Calculated properties

* monoclinic Fe2CoNiB4 [Pm, No. 6], -1.5% biaxial strain in (100), no Poisson relaxation: PBEsol magnetic moment 0.1 Bohr magnetons per atom
* Al3P2As [P3m1], +1.6% biaxial strain in the (0001) plane: PBE computed E_g^dir 2.143 eV
* NiAs-type molybdenum mononitride: PBEsol theoretical density 9.244 g/cm³, mean nearest-neighbour distance 2.155 Å, length of lattice vector a 2.897 Å, length of lattice vector c 5.435 Å, avg. NN distance at the Mo site (6 neighbors) 2.155 Å; vs expt.: MoN (hexagonal): density 9.18 g/cm³ (theoretical density)
* cubic ordered Ba0.5Sr0.5Zr0.5Ti0.5O3 [F-43m, No. 216]: PBE cell volume per atom 14 Å³ per atom
* Ge7Sn3 [Imm2]: PBE+SOC (remark: doubtful: it includes the strain energy of another functional's geometry) E_form 0.0 eV per atom
* kyanite (Al2SiO5) [P-1]: rigid-ion Morse (force field) cell volume per atom 9 Å³ per atom; vs expt.: volume 9.19 Å³/atom (diffraction)
* Li3AsO4 [Pmn21], +2.4% uniaxial strain along [001], other dimensions held: PBEsol effective mass of electrons 0.60 mₑ
* trigonal SnGe4Si [P3m1, No. 156], biaxial ε_∥ = -2.25%, (11-20) plane: r²SCAN ΔE vs. the undeformed cell 12.09 meV/atom, direction-averaged in-plane stress σ_ip (positive for tension) -3.614 GPa